At the r2SCAN+U+rVV10 level, Mg4VO5 [No. 87] shows a shear modulus of 131 GPa and a modulus of elasticity in tension of 315 GPa.

According to r²SCAN, BiCu3Se4 [I-42m] has an E_form of -0.23 eV per atom.

At the a search for hops corrected in HSE06 (with a learned potential, which alone relaxed some or all structures) level, NaBaBO3 [C2/m] (ion: Na, by: vacancy, directions: 1) shows a V_Na hopping barrier E_mig for the easiest percolating pathway at the HSE06 level of 0.67 eV.

At the r²SCAN level, LaNbGe3 [No. 194] shows a ρ of 7.18 g/cc, a decomposition energy ΔEd (compound minus competing phases) of -28 meV per atom, a cohesive energy of 5.07 eV per atom and a density of states at the Fermi level of 0.52 per eV per atom.

According to HSE06, BaAg2SiS4 [No. 121] has a computed E_gap of 2.02 eV. Experiment gives it a band gap of 2.32 eV (powder, diffuse reflectance).

According to r²SCAN, CaPbTi2O6 [No. 31] has an E_form of -2.96 eV per atom.

At the r²SCAN level, ScPd2B(20-23) surface [No. 180] shows a specific surface energy of 1.90 J m-2.

At the r²SCAN level, Zr4InC3 [No. 194] shows an E_form of -0.94 eV per atom.

At the r²SCAN level, monoclinic Na3YCl6 shows a shear modulus of 11 GPa and a modulus of elasticity in tension of 28 GPa.

According to r²SCAN, PdAg2 [No. 164] has a bulk elastic modulus of 128 GPa.

At the r²SCAN level, Hf2NbFe8Al [No. 160] shows a magnetic moment of 1.26 Bohr magnetons per atom.

According to r²SCAN, Na2Sb2(C2O4)F6 [No. 15] has a ρ of 3.68 g/cc, a decomposition energy ΔEd (compound minus competing phases) of 29 meV per atom and a cohesive energy of 4.55 eV per atom.

According to r²SCAN, NiCrTiS4 [No. 8] (remark: the magnetic order is undecided) has a maximum magnetic moment on an individual atom of 2.68 μB, a volume magnetization μ0M of 0.00 T, a magnitude of the spin polarization at the Fermi level of 0.00 % and a FM stabilisation energy against the most favourable competing order of -13 meV per magnetic atom.

At the r²SCAN level, BaScO3 [Pm-3m] shows a V/N of 14.6 Å3/atom.

According to r2SCAN+DMFT at 600 K with a fixed double counting, Fe2Ge [No. 164] (double counting: fixed, bands: r2scan, kelvin: 600) has a relative DMFT spectral weight of the magnetic ions at the poorer gap edge (taken as 0 for no gap or a gap set by a wide band) of 0.00 % and an average long-lived magnetic moment of the Fe atoms from DMFT of 1.11 μB.

According to r2SCAN+rVV10, V9Te8 [P1] has an E_form of -0.53 eV per atom.

At the AFQMC on the volume (against r2SCAN) level, RbScO2 [No. 194] shows a volume correction ΔV/V from AFQMC of -0.8 %.

At the HSE06 level, LuAlO3 perovskite shows a computed smallest valence-to-conduction band separation at the same k-point of 7.74 eV, a ρ of 8.36 g/cc and a decomposition energy ΔEd (compound minus competing phases) of 15 meV per atom. Measurements on it find a density of 8.34 g/cm³ (perovskite, single crystal).

According to HSE06, NbV3O8 [No. 10] has an E_form of -2.67 eV per atom.

According to r2SCAN+DMFT at 600 K with a fixed double counting, Pr5Fe2B6 [No. 166] (remark: 4f levels left out) has a relative DMFT spectral weight of the magnetic ions at the poorer gap edge (taken as 0 for no gap or a gap set by a wide band) of 0.00 %.

At the r2SCAN+rVV10 level, FeNbTe3 [No. 11] shows a ρ of 6.59 g/cc, a decomposition energy ΔEd (compound minus competing phases) of 6 meV per atom and a cohesive energy of 4.21 eV per atom.

According to r²SCAN, SrAg3F6 [Cmmm] has a ρ of 5.18 g/cc, a decomposition energy ΔEd (compound minus competing phases) of 57 meV per atom and a cohesive energy of 3.65 eV per atom.

At the HSE06+D3 level, BaAg2GeS4 [No. 121] shows a magnetic moment of 0.00 Bohr magnetons per atom.

At the LDA against the same mixture relaxed again level, yttrium aluminium monoclinic (Y4Al2O9) (compare: mixture) shows a LDA energy relative to the mixture of competing phases of 60 meV per atom.

At the r2SCAN+D4 level, C5H8S2 [No. 14] shows a magnetic moment of 0.00 Bohr magnetons per atom.

At the r²SCAN level, Ba4ZnSi3 [Amm2] shows a ρ of 4.39 g/cc, a decomposition energy ΔEd (compound minus competing phases) of 40 meV per atom and a density of states at the Fermi level of 0.44 per eV per atom.

At the r2SCAN+rVV10 level, YInO3 [P63/mmc] shows a magnetic moment of 0.00 Bohr magnetons per atom.

At the r²SCAN level, the (111) surface of LiCdSb [F-43m] (remark: may be polar) shows a specific surface energy of 0.44 J m-2.

At the r2SCAN+U level, CrUO4 [Pbcn] shows a shear modulus of 73 GPa and a modulus of elasticity in tension of 195 GPa.

At the r²SCAN level, FeCo10B3 [Cmc21] shows a bulk elastic modulus of 225 GPa.

According to r²SCAN, TiRu3Be8 [No. 156] has a magnetic moment of 0.00 Bohr magnetons per atom.

At the r²SCAN level, Ba3CaO4 [Amm2] shows a ρ of 5.34 g/cc, a decomposition energy ΔEd (compound minus competing phases) of 103 meV per atom and a cohesive energy of 5.22 eV per atom.